[HSE] ScAgCu2F8 (space group #82), +3.6% (001) biaxial strain, out-of-plane dimension fixed: calculated band gap E_g = 3.24 eV
[SCAN] Ga2In3N5 (space group #139): calculated smallest direct gap = 1.115 eV
[PBEsol+DMFT] NbIr2Co (space group #123): largest long-lived d-shell local moment in the paramagnetic state = 0.163 μB, max. instantaneous d moment = 1.696 μB, mass enhancement m*/m = 1.202
[GGA-PBEsol] Cu2Au2In3Sn (space group #25): mean atomic volume = 19.1 Å3/atom
[HSE] Ba2BiNbO6 (space group I4/m), on the lattice of Ba2TlNbO6: calculated band gap E_g = 3.10 eV; vs measured: Ba2BiNbO6 (double perovskite, R-3): band gap 2.8 eV (film, 300 K, UV-vis-NIR absorption)
[PET-MAD-S 1.6 (machine-learned potential)] Ta3NbRu4 (space group I4/mmm), +1.6% uniaxial strain along [110]: mean atomic volume = 15.9 Å3/atom
[r²SCAN] LiRhNiGa (space group F-43m): calculated band gap E_g = 0.00 eV
[EAM (force field)] Co4PdPt3 (space group #8), under +1.5% shear between [100] and [010]: shear stress = 1.091 GPa
[EAM (force field)] Fe2CoPd (space group P-6m2): VRH shear modulus G = 47.31 GPa, Hill Young's modulus E_H = 129.0 GPa, elastic stiffness constant C11 = 224.5 GPa, elastic stiffness constant C12 = 148.6 GPa, elastic stiffness constant C13 = 99.54 GPa, elastic stiffness constant C33 = 271.4 GPa
[r2SCAN+D3(BJ)] chloranil (C6Cl4O2), at 4.5 gigapascals (remark: doubtful): electron band mass = 2.26 m₀
[HSE] scheelite-type GdAsO4, with the lattice vectors of GdTaO4 (remark: doubtful): hole eff. mass (directional harmonic avg.) = 1.980 m₀
[r²SCAN] CrSi (space group P21/c), -1% uniaxial strain along [100]: mean atomic volume = 11.7 Å3/atom; vs measured: unstrained CrSi (P213): volume 12.33 Å³/atom (diffraction)